formula	symmetry	case	experiment	functional	remark	result
La2Zr3Zn2 (11-20)	R3m	thickness t = 12.7 Å	-	DFT-HSE06	-	calculated VBM–CBM gap 0.0 eV
Sc6ZnIn	P4/mmm	Cd_Zn center, on 1 of 4 sublattice sites	-	DFT (LDA)	-	density of electronic states g(E) within roughly 0.4 eV on either side of the Fermi level 1.433 states/eV per atom
Mo2RuNi	I4/mmm	-	-	DFT-PBEsol	without LO-TO splitting	maximum zone-center phonon frequency (no LO-TO splitting) 244 cm^-1
Cr6AlP	Pm-3	neutral Vac_Al center, 32 atoms per supercell, pure elements as reference	-	LAK	doubtful: it includes the strain energy of another functional's geometry	formation energy 2.8 eV
ordered Ta0.8Nb0.2W	Cmmm	-	-	r²SCAN+SOC	doubtful: it includes the strain energy of another functional's geometry	ΔHf -0.1 eV per atom
Ir3Al4	R-3m	neutral Al vacancy (13-fold site), 28-atom cell	-	AM05	-	density of electronic states g(E) within roughly 0.4 eV on either side of the Fermi level 0.427 states/eV per atom
TiNbMo	P3m1	-	-	HSE03+SOC	-	calculated VBM–CBM gap 0.0 eV
CuAg5Al9	C2	-	-	EAM (force field)	doubtful: it relaxed to a cell whose proportions differ from the given one's by over 8%	G_Hill 32.83 GPa; modulus of elasticity (Hill average) 89.35 GPa; maximum phonon frequency at Γ (simulation cell) 275.2 cm^-1; Ag2Al3–Cu2Al3 mixing energy (Immm endmembers as reference) 2.399 meV atom⁻¹; ν (Hill average) 0.361; longitudinal sound speed in the polycrystalline material 5.138 km s⁻¹
MgHf5N6	C2/m	(010) surface, 14.2 Å film	-	BEEF-vdW	-	calculated VBM–CBM gap 0.0 eV
In3SeF7	P3m1	two-dimensional (2D) nanosheet, layer number N = 1	-	HSE06+D3	-	calculated direct band gap 4.332 eV
ThNiSi (1 1 0)	I41md	thickness t = 10.0 Å	-	MS-PBEl	-	E_vac − EF 3.4 eV
Sc3SbSe2	C2/c	-	-	MACE-MPA-0 (machine-learned potential)	-	lowest optical phonon frequency at Γ (imaginary shown as negative) 63.35 cm^-1
AuCu2	I41/amd	(001) surface, 17.2 Å film	-	DFT-HSE06	doubtful: it includes the strain energy of another functional's geometry	γ_surf 1.1 J/m²
In3AlN4	R-3m	(11-20) surface, 6.4 Å film	-	DFT-PBEsol	-	calculated VBM–CBM gap 0.0 eV
InGa2P2Sb	Imm2	Ge_P center (next to 4 Ga), on 1 of 10 sublattice sites	-	DFT-r2SCAN	-	a-axis length 4.023 Å; lattice parameter b 4.146 Å; c 17.88 Å; mean distance between the dopant and its 4 nearest neighbours 2.446 Å; volume change per atom 0.611 %
Fe5Co2Pd2Ni	P4/mmm	-	-	AM05	-	density of electronic states g(E) within roughly 0.4 eV on either side of the Fermi level 0.893 states/eV per atom; spin polarization near the Fermi level -55.60 %; maximum site-projected spin moment 2.764 μB
NiCu5Al4 (0 1 0)	Cm	thickness t = 6.1 Å	-	WC	doubtful	density of electronic states g(E) within roughly 0.2 eV on either side of the Fermi level 0.504 states/eV per atom
Sc4InAlN6	P2/m	Ga_Al center, on 1 of 4 sublattice sites	-	SG4	doubtful: it includes the strain energy of another functional's geometry	energy of substitution 1.9 eV
BaO2	Cmce	neutral Vac_Ba center (site 1 of 2), oxygen-rich, 24 atoms/cell	-	DFT-r2SCAN	-	formation energy 1.2 eV
Zn3Ta2O8	C2/c	P_O center (site 4 of 4), on 1 of 16 sublattice sites	undoped Zn3Ta2O8 (C2/c): band gap = 4.5 eV (powder, UV-Vis diffuse reflectance)	HISS	-	calculated widest DOS gap near the Fermi level EF 2.763 eV; calculated HOMO-LUMO gap 2.763 eV; net magnetic moment of the simulation cell (spin only) 1 μB; maximum site-projected spin moment 0.456 μB
Rh2Au3Zn4	P-3m1	neutral Au vacancy (next to 3 Au, 4 Rh and 7 Zn), 36-atom cell, from the pure elements	-	DFT-HSE06	doubtful: it includes the strain energy of another functional's geometry	formation energy 0.6 eV
RuNbO4	P-421m	-	-	SCAN+rVV10	doubtful: it includes the strain energy of another functional's geometry	ΔHf -2.2 eV per atom
Mn5Si3-type Ti5Si3	-	Re_Si center, on 1 of 12 sublattice sites	-	DFT-r2SCAN	-	energy of substitution 2.4 eV
TiAu2 (1 0 1)	I4/mmm	thickness t = 15.8 Å	-	DFT-r2SCAN	-	density of electronic states g(E) within roughly 0.2 eV on either side of the Fermi level 0.584 states/eV per atom; spin polarization near the Fermi level 18.74 %; maximum site-projected spin moment 0.628 μB
Pt	P63/mmc	-	-	DFT-PBEsol	-	density of electronic states g(E) within roughly 0.4 eV on either side of the Fermi level 1.537 states/eV per atom
FrCdP (1 0 0)	P4/nmm	thickness t = 11.2 Å	-	HSEsol+SOC	-	calculated direct band gap 0.668 eV
PbZnSe2	P63mc	-	-	DFT-HSE06	-	calculated widest DOS gap near the Fermi level EF 1.195 eV; calculated HOMO-LUMO gap 1.195 eV
SnTe3	P4/nmm	-	-	DFT-r2SCAN	-	ΔHf -0.1 eV per atom
MgRhPdGa	F-43m	neutral Vac_Rh center, supercell of 32 atoms	-	DFT-PBEsol	-	density of electronic states g(E) within roughly 0.4 eV on either side of the Fermi level 0.379 states/eV per atom
Fe3Ni4Al	C2/m	-	-	DFT-r2SCAN	-	density of electronic states g(E) within roughly 0.4 eV on either side of the Fermi level 0.590 states/eV per atom; spin polarization near the Fermi level -47.64 %; maximum site-projected spin moment 3.032 μB
LaSe2	Pma2	As_Se center (site 4 of 4), on 1 of 16 sublattice sites	-	DFT-PBEsol	doubtful	net magnetic moment of the simulation cell (spin only) 0.251 μB; maximum site-projected spin moment 0.037 μB
Lu3Sb3TeO12	P1	-	-	HSE06+D3	-	average distance between Lu and its 3 nearest neighbours 2.228 Å